At the r²SCAN+rVV10 level, Sc₂SnSe₅ [P1̄] shows an E_form of -1.3 eV/atom.
At the HSE06 level, TaIrGe [F4̄3m] shows a theoretical lowest direct bandgap of 2.48 eV and a theoretical fundamental gap including spin–orbit effects of 1.58 eV. When it is measured, the band gap is 1.64 eV (cubic half-Heusler (LiAlSi-type), ceramic, 300 K, UV-vis diffuse reflectance).
According to r²SCAN, Y₂Fe₂CoIr [C2/m] has a ρ_calc of 8.90 g/cm³, an E_hull (compound itself excluded from the hull) of 115 meV per atom, a cohesive energy per atom of 5.25 eV/atom and an electronic DOS g(EF) of 0.49 per eV per atom.
At the HSE06 level, Li₂Sc₃AsS₄ [R3̄m] shows a theoretical lowest direct bandgap of 1.95 eV.
According to r²SCAN, Ba₃Zn₃Bi₄ [Pnma] has a magnetization M of 0.0 μB/atom.
At the an independent-particle absorption spectrum (r²SCAN+rVV10, shifted to HSE06's gap) level, InVO₄ [Cmcm] (gap: HSE06, wavelength: 589, thickness: 500) shows a theoretical blueshift of the optical absorption onset from the electronic band gap of 0.27 eV, a real part of the complex refractive index at 589 nm of 2.06 and an optical anisotropy Δn (589 nm) of 0.093.
According to r²SCAN, Bi₆RuO₁₂(011̄) [P1̄] has a γ_surf of 0.3 J m⁻².
At the r²SCAN level, KGdYCl₄ [P1] shows a ρ_calc of 3.80 g/cm³, an E_hull (compound itself excluded from the hull) of 17 meV per atom and a cohesive energy per atom of 4.21 eV/atom.
According to r²SCAN, ZnH2 [I-42d] has an E_form of 0.1 eV/atom.
According to r²SCAN+U, CuFeO₂ [I4̄2d] has a shear modulus of 21 GPa and a modulus of elasticity of 60 GPa.
According to r²SCAN+rVV10, LaVP₂ [Cmm2] has a volume per atom of 21 A^3/atom.
According to r²SCAN+rVV10, CdTh₃Pa₂Te₄ [P4/mmm] has an E_form of -0.8 eV/atom.